Calculated properties

Within DFT (PBEsol), Pb2CGe in R3m (-0.75% uniaxial strain along [0001]) is found to have a volume of 24.7 Å³ per atom.
trigonal ordered In0.625Ga0.375Se0.875S0.125 in No. 156 (+1.6% biaxial strain in the (0001) plane) was studied in r2SCAN+D3(BJ), where its volume equals 27.8 Å³ per atom.
monoclinic CO2 in No. 15 was studied in r2SCAN+D3(BJ) (remark: doubtful), where its volume equals 15.2 Å³ per atom. Experimentally, CO2 (Pa-3) has a volume of 14.82 Å³/atom (150 K, diffraction).
PrLuSe3 in Cmcm was studied in HSE06 hybrid DFT, where its computed band gap equals 0.96 eV. In experiments on it, the band gap is 1.56 eV (powder, diffuse reflectance).
scheelite GdNbO4 was studied in HSE06 hybrid DFT, where its computed band gap equals 5.48 eV. Experimentally, GdNbO4 (C2/c) has an optical gap of 4.93 eV (from a fit that allows for excitons, at an unstated temperature, by diffuse reflectance, on a powder).
CdTiO3 in Pnma was studied in mBJ, where its median energy of optical excitations equals 6.166 eV.
Within rVV10, alpha-tetrathiafulvalene (C6H4S4) in P21/c (at 4 GPa) is found to have a volume of 11.6 Å³ per atom. When C6H4S4 (P21/c) at ambient pressure is measured, the volume is 14.38 Å³/atom (290 K, diffraction).
monoclinic BeP2 in No. 14 (at 2.5 GPa) was studied in r2SCAN meta-GGA, where its computed band gap equals 1.22 eV.
cubic BiRuO3 in No. 221 was studied in rev-vdW-DF2, where its volume equals 12.4 Å³ per atom.
monoclinic ordered La4AsTe2Se0.5S0.5 in No. 12 was studied in r2SCAN meta-GGA, where its ΔE_f equals -2.01 eV/atom.
Within r2SCAN meta-GGA, hexagonal Ba4Pt2AuZn in No. 187 (+1.6% biaxial strain in the (11-20) plane) is found to have a unit cell dimension a of 4.708 Å, a unit cell dimension c of 17.03 Å, a theoretical density of 6.195 g/cm^3, a mean nearest-neighbor separation of 3.012 Å, a shortest Au nearest-neighbour distance of 2.699 Å and a largest Au–ligand distance in the first coordination shell of 2.699 Å.
CaPdCuGa2 in I-4m2 was studied in HSE06 hybrid DFT, where its density of states within about 0.2 eV of the Fermi energy equals 0.342 states/eV per atom.
Within PET-OMat-S+D3(BJ) (machine-learned potential), rhombohedral In4BNP4 in No. 160 (-1.2% uniaxial strain along [0001]) is found to have an E(ε) − E(0) of 1.357 meV per atom and an axial stress under uniaxial loading (tensile positive) of -1.796 GPa.
orthorhombic ordered YGa2Sc0.5Al0.5N4 in No. 38 (-1% uniaxial strain along [001]) was studied in HLE16, where its median energy of optical excitations equals 6.597 eV.
tetragonal Sn2GePb in No. 122 was studied in SevenNet-0 (machine-learned potential), where its elastic stiffness coefficient c44 equals 5.24 GPa, its Poisson's ratio from the Hill-averaged bulk and shear moduli equals 0.420, its longitudinal wave speed c_L in a polycrystal equals 2.585 km/s, its aggregate shear-wave velocity V_S equals 0.959 km/s and its Debye temperature Θ_D from the average sound velocity equals 98.49 K.
Within PBEsol+DMFT, rhombohedral CaSb2RuO6 in No. 146 (-3% uniaxial strain along [0001]) is found to have a computed band gap of 0.43 eV.